Computed values

Compound, Space group, Case, measured, Method, Result
Cs₂PtHgBr₆, I4/mmm, "(100) face, 3.9-Å-thick slab", -, r2SCAN meta-GGA, surface energy σ 0.2 J/m^2
M-yttrium tantalate, C2/c, "lanthanum-for-yttrium substitution, 12.5% La-doped", undoped YTaO4 (C2/c): band gap 5.0 eV (transmittance), HSE06 hybrid DFT, calculated widest band gap in the vicinity of the Fermi level 5.732 eV; calculated highest occupied to lowest unoccupied eigenvalue gap 5.732 eV
CoNi₂, Immm, -, -, HSE06 hybrid DFT, density of states N(E) averaged over approximately EF ± 0.2 eV 0.321 states/eV per atom; spin polarization near the Fermi level -36.60 %; largest local magnetic moment (spin contribution) 2.161 μ_B
CsRb₃KNaAs₂, P3m1, -, -, HSE06 hybrid DFT, calculated electronic band gap 0.5 eV